Simulation summary

crystal	space group	case	theory	remark	result	measured
boron nitride	Fmm2	-	r2SCAN+D4	-	formation energy from the elements -1.40 eV atom⁻¹	BN (phase not stated): formation enthalpy = -252 kJ/mol (298 K)
YCo9Si4	I4/mcm	-	r2SCAN meta-GGA	-	average vacancy-set energy 1.43 eV	-
Au(NO2)(NO3)4	P21/c	-	HSE06+D3	-	magnetic moment 0.00 μB per atom	-
body-centered cubic silver orthophosphate	-	-	HSE06 hybrid DFT	-	computed minimum direct energy gap 1.92 eV	-
PtSnO4	Cmmm	(130) surface	r2SCAN meta-GGA	may be polar	surface energy σ 1.56 J/m²	-
Cd2Ge2SbAs3	C2	-	HSE06 hybrid DFT	-	computed band gap Eg 0.35 eV	-
Gd6FeBi2	P-62m	-	r2SCAN meta-GGA	-	average volume per atom 29.1 A^3/atom	volume = 28.40 Å³/atom (190 K, diffraction)
LiIrAl2	Fm-3m	(331) surface	r2SCAN meta-GGA	-	workfunction 4.01 eV	-
K2HgSnTe4	I-42m	temperature: 300	r2SCAN+rVV10	-	maximum directional lattice thermal conductivity at room temperature from the Boltzmann transport equation with r2SCAN 1.11 W m-1 K-1; lattice contribution to the thermal conductivity at room temperature (directional average, single isotope per element, r2SCAN + BTE) 0.74 W m-1 K-1; r2SCAN BTE 4ph share of heat-carrying phonon scattering at room temperature 12.6 %; mean free path above which phonons carry half of the heat at room temperature (Boltzmann transport, r²SCAN) 13.8 nm; r2SCAN phonon thermal conductivity in the a direction at room temperature from Boltzmann transport theory 0.55 W m-1 K-1; κph(300 K) parallel to b from the Peierls–Boltzmann equation at the r²SCAN level 0.55 W m-1 K-1	-
titanium diarsenide	Pnnm	-	GGA-PBEsol	-	formation energy from the elements -0.71 eV atom⁻¹	-
Sr5Al6O14	Cmc21	-	HSE06 hybrid DFT	-	formation energy from the elements -3.10 eV atom⁻¹	-
YNbSi	P4/nmm	-	GGA-PBEsol	-	D_calc 5.75 g/cc; decomposition energy (negative if stable) -12 meV/atom; DOS at the Fermi level 0.65 per eV per atom	-